- cristobalite-type BPO4 [I-4]: HSE06@PBE computed band gap 9.42 eV
- YbSi [Cmcm, orthorhombic]: PBEsol lowest optical phonon at the zone centre (negative if imaginary) 83.69 cm⁻¹
- Ru2Co2NiSi10 [R3m, rhombohedral], +1.5% [0001] uniaxial strain: AM05 density of states within about 0.4 eV of the Fermi level 0.354 states/eV per atom
- Zr2WTiSi4 [Pm, monoclinic], -0.8% [100] uniaxial strain: LDA density of states within about 0.2 eV of the Fermi level 0.533 states/eV per atom, energy relative to the unstrained cell 1.009 meV/atom, uniaxial stress, positive in tension -2.351 GPa
- hafnium germanate (HfGeO4) [I41/a, tetragonal]: HSE06@PBE computed band gap 5.81 eV
- ScInN2 [Pna21, orthorhombic]: LDA volume 14.4 Å³ per atom
- PtAgCuAl [Pmmm, orthorhombic]: AM05 formation energy -0.37 eV per atom
- Mg2SbSe2 [P63/mmc, hexagonal]: r²SCAN+D3(BJ) formation energy -0.54 eV per atom
- CoNi2CuAl4 [Pmmm, orthorhombic]: PET-OMat-S (machine-learned potential) bulk modulus 150 GPa
- Nb2SSe3 [P-6m2, hexagonal], (0001) biaxial strain, ε = +0.5%: LDA (remark: doubtful) density of states within about 0.4 eV of the Fermi level 0.720 states/eV per atom
- Ba2AgAuSb2 [P-6m2]: MACE-MPA-0 (machine-learned potential) volume 31.7 Å³ per atom
- MgCd2Zn5Te8 [P3m1, trigonal]: HSEsol computed smallest direct gap 1.604 eV
- ZrTaNb2N4 [R-3m, rhombohedral], at p = 12 GPa: PET-OMat-S (machine-learned potential) volume 10.8 Å³ per atom
- wurtzite aluminum arsenide: vdW-DF-cx volume 23.1 Å³ per atom; vs experiment: AlAs (F-43m): volume = 22.67 Å³/atom (diffraction)
- ReLi2Cl6 [R-3, rhombohedral]: rSCAN (remark: not the ground state; doubtful) electron effective mass 2.34 electron masses
- cubic barium titanate, -1.6% [110] uniaxial strain: PBE energy relative to the unstrained cell 2.995 meV/atom, uniaxial stress, positive in tension -4.512 GPa
- β-iron monoboride, (001) in-plane biaxial strain of +2%, no out-of-plane cell relaxation: PBE computed band gap 0.00 eV; vs experiment: unstrained FeB (Pnma): band gap = 0 eV (a metal, no gap)
- GeGaSb3Te7 [P3m1]: PET-OMAD-S (machine-learned potential) (remark: doubtful: it includes the strain energy of another functional's geometry) formation energy -0.13 eV per atom
- CdHgBr2I2 [P-4m2], -1.5% biaxial strain in the (001) plane: PBE+D3(BJ) (remark: without LO-TO splitting) highest zone-center phonon 173 cm⁻¹
- GaAlN2 [P3m1]: PBEsol shear modulus (Hill average) 112.9 GPa, Young's modulus (Hill average) 284.2 GPa, elastic constant C11 363.3 GPa, elastic constant C12 132.6 GPa, elastic constant C13 97.82 GPa
- In3GaPSb3 [Pmm2, orthorhombic], (001) in-plane biaxial strain of +2.25%, no out-of-plane cell relaxation: PBEsol+D3 energy relative to the unstrained cell 10.69 meV/atom, mean in-plane stress, positive in tension 2.344 GPa
- η-carbide Mo3Ni3C: PBE lattice constant a 11.04 Å
- CdIn4As4Se [R3m, rhombohedral], lattice parameters set to CdIn4As4S values: HSEsol computed smallest direct gap 0.209 eV
- H2MnFeO4 [Pmc21, orthorhombic], -1.5% [010] uniaxial strain: r2SCAN lattice constant a 3.060 Å, lattice constant b 4.469 Å, lattice constant c 9.789 Å, density 4.386 g/cm³, mean distance to the nearest neighbour 1.390 Å, shortest distance from H to its first shell of neighbours 0.992 Å